Calculated properties

| compound | space group | case | method | remark | result | experiment |
|---|---|---|---|---|---|---|
| Ti2PbBaO6 | Amm2 | under uniaxial strain of +1.6% in the [001] direction | PBEsol | - | average volume per atom 12.7 A^3/atom | - |
| CrVLi2O4 | C2/m | under uniaxial strain of -1.5% in the [001] direction | PBE | - | lattice parameter a 9.966 Å; b lattice parameter 2.911 Å; unit cell dimension c 4.895 Å; ρ_calc 4.284 g/cm³; mean distance to the closest neighbouring atom 2.022 Å; d_min(O–first shell) 2.004 Å | - |
| AlIn4P5 | Imm2 | biaxial ε∥ = -1.6%, (100) plane | PBE | - | calculated minimum direct band gap 0.936 eV | Al0.2In0.8P (P63mc): band gap 1.8 eV (nanostructure, 300 K, broad cathodoluminescence peak assigned to the shell) |
| ZnCdCa | Ima2 | - | PBE+D3(BJ) | - | calculated electronic band gap 0.00 eV | - |
| Cr8FeMg3O16 | Cm | - | PBE+U | - | ΔHf -2.52 eV atom⁻¹ | - |
| NiPtSi2 | Pmn2_1 | biaxial ε∥ = -0.8%, (001) plane | PBE | - | density of states within about 0.2 eV of the Fermi energy 0.278 states/eV per atom | - |
| GeBiSbSe4 | Cm | - | rev-vdW-DF2 | - | first-shell ⟨d⟩ at the Se site 2.937 Å | - |
| MgBaAs | I4/mmm | - | SCAN | - | calculated electronic band gap 0.00 eV | - |
| HfTa2NbC4 | P2/m | +4.5% shear strain between [010] and [001] | MS2 | doubtful: a label or description may not fit the structure that was computed | density of states within about 0.2 eV of the Fermi energy 0.308 states/eV per atom | - |
| rock-salt ZrN | Fm-3m | - | PBEsol | - | ρ_calc 7.415 g/cm³; mean distance to the closest neighbouring atom 2.276 Å; lattice parameter a 4.551 Å; average of the 6 shortest interatomic distances from the Zr site 2.276 Å | density 7.29 g/cm³, a = 4.575 Å |
| SrGa2 | P6/mmm | - | PW91 | - | density of states within about 0.2 eV of the Fermi energy 0.449 states/eV per atom; average vF 5.251 10⁵ m/s; arithmetic mean of the Voigt and Reuss shear moduli 31.08 GPa; E_Hill 74.25 GPa; elastic stiffness c11 102.6 GPa; elastic stiffness c12 21.40 GPa | - |
| Pb2Cs2Br3Cl3 | R-3m | - | HSE06@PBE | - | calculated electronic band gap 2.25 eV | CsPbBr1.5Cl1.5 (alloy, Pnma): band gap 2.6 eV (diffuse reflectance) |
| Lu2La2Si3 | P-6m2 | P = 1.5 GPa | PBE | - | lattice parameter a 4.633 Å; unit cell dimension c 11.21 Å; ρ_calc 5.675 g/cm³; mean distance to the closest neighbouring atom 2.736 Å | - |
| HfSiO4 | P-3m1 | - | PBE | - | electron effective mass m* 0.78 m_e | - |
| Sn2NiPd | Pmn2_1 | - | LDA | doubtful: it includes the strain energy of another functional's geometry | ΔHf -0.38 eV atom⁻¹ | - |
| TiSiN2O | Cc | on the lattice of GeSiN2O | PBE | - | calculated minimum direct band gap 2.856 eV | - |
| NiIrSi2 | Pmn2_1 | biaxial ε∥ = -1.5%, (001) plane | rSCAN | - | density of states within about 0.2 eV of the Fermi energy 0.159 states/eV per atom | - |
| Ge3Si | P-4m2 | - | PBEsol | doubtful: the gap is so narrow that the bands may be crossed or inverted | calculated minimum direct band gap 0.309 eV | - |
| ZB GaAs | - | - | PBEsol | - | average volume per atom 22.7 A^3/atom | volume 22.59 Å³/atom (diffraction) |
| GaAl2 | I4/mmm | at 7.5 GPa | PBEsol | - | lattice parameter a 2.816 Å; unit cell dimension c 11.45 Å; ρ_calc 4.524 g/cm³; mean distance to the closest neighbouring atom 2.752 Å; d_min(Ga–first shell) 2.764 Å; longest Ga bond length in the first coordination shell 2.816 Å | - |
| InScN2 | P3m1 | - | HSE06 | - | calculated electronic band gap 2.36 eV | - |
| Cd3Mg5S8 | P222 | under uniaxial strain of +0.5% in the [100] direction | PBEsol | - | average volume per atom 23.3 A^3/atom | - |
| CrWO6 | P4/mmm | biaxial ε∥ = -3%, (001) plane | WC | - | magnetization M 0.02 μB/atom | - |
| CoVSi | Pnma | under biaxial strain of +3% in the (001) plane, other dimensions fixed | PBEsol | - | elastic strain energy 31.35 meV per atom; ⟨σ∥⟩ (tension positive) 13.33 GPa | - |
| ZrTe2 | - | atomically thin sheet, +3% equibiaxial in-plane strain | LDA | - | lowest ω_opt(Γ) (< 0 if imaginary) 101.0 cm^-1 | - |
| CdAgZn2 | Fm-3m | - | PBEsol | - | density of states within about 0.2 eV of the Fermi energy 0.178 states/eV per atom; average vF 15.77 10⁵ m/s | - |
| ThCr2Si2-type Ni2LaAs2 | - | - | MACE-MPA-0 (machine-learned potential) | - | average volume per atom 17.4 A^3/atom | - |
| hexagonal Gd2O3 | - | - | PBEsol | - | ρ_calc 8.677 g/cm³; mean distance to the closest neighbouring atom 2.299 Å; lattice parameter a 3.705 Å; unit cell dimension c 5.835 Å; average of the 7 shortest interatomic distances from the Gd site 2.393 Å | Gd2O3 (phase not stated): density 7.41 g/cm³ (theoretical density) |
| FeCaOS | Cmc2_1 | biaxial ε∥ = -0.5%, (001) plane | vdW-DF-cx | - | magnetization M 0.00 μB/atom | - |
| B2 TiNi | Pm-3m | - | rSCAN | doubtful: it includes the strain energy of another functional's geometry | ΔHf -0.34 eV atom⁻¹ | formation enthalpy -15.9 kcal/mol, or -0.345 eV/atom (CsCl type, 298 K) |
| SnPb5S3Se3 | Cm | - | HSEsol | - | calculated electronic band gap 0.39 eV | - |
| NiCo3RuSi10 | Cm | under uniaxial strain of -2% in the [010] direction | PET-OMat-S (machine-learned potential) | - | average volume per atom 13.3 A^3/atom | - |